Simulation summary

Calculations on Zn5Te4Se in I-4 with r2SCAN yield a bulk modulus of 52 GPa.
With r2SCAN, we obtain for TiTa3B4 in No. 25 a bulk modulus of 280 GPa.
With r2SCAN, we obtain for CoH in Fm-3m a bulk modulus of 167 GPa.
Calculations on Al2Se2S in Imm2 with r2SCAN yield a bulk modulus of 32 GPa.
Calculations on Fe2IrGa in No. 216 with r2SCAN yield a bulk modulus of 198 GPa.
Calculations on AgGaSnSe4 in I-4 with r2SCAN yield a bulk modulus of 31 GPa.
With r2SCAN, we obtain for Ti2Nb5Mo4 in No. 139 a bulk modulus of 187 GPa.
With r2SCAN+rVV10, we obtain for Sn2Te3 in No. 166 a bulk modulus of 34 GPa.
With r2SCAN, we obtain for cinnabar-type HgSe a bulk modulus of 15 GPa. Experimentally, HgSe (zinc blende, F-43m) has a bulk modulus of 51.6 GPa (high-pressure elastic constant measurement).
With r2SCAN, we obtain for FeCo4Al3 in No. 123 a bulk modulus of 192 GPa.
With r2SCAN, we obtain for Na3CrF6 in P21/c a bulk modulus of 55 GPa.
With r2SCAN, we obtain for CaMnPF in P4/nmm a bulk modulus of 68 GPa.
With r2SCAN, we obtain for AgMgGaTe3 in No. 122 a bulk modulus of 42 GPa.
With r2SCAN, we obtain for Sr(N3)2 in No. 70 a bulk modulus of 42 GPa. In the lab, Sr(N3)2 (Fddd) shows a bulk modulus of 26 GPa.
Calculations on ZrVN in No. 129 with r2SCAN yield a bulk modulus of 233 GPa.
With r2SCAN+rVV10, we obtain for ilmenite MgSnO3 a bulk modulus of 164 GPa.